DFT results

compound	space group	case	measured	method	remark	computed largest energy gap near the Fermi level [eV]	computed electronic gap between occupied and empty levels [eV]
MoS4W	P-6m2, No. 187	v(S)× defect (next to 3 Mo), 24 atoms per supercell	undoped MoS4W (alloy, P63/mmc): band gap 1.4 eV (photoluminescence at ambient conditions)	GFN1-xTB (tight binding)	doubtful: it relaxed to a cell whose proportions differ from the given one's by over 8%	0.268	0.268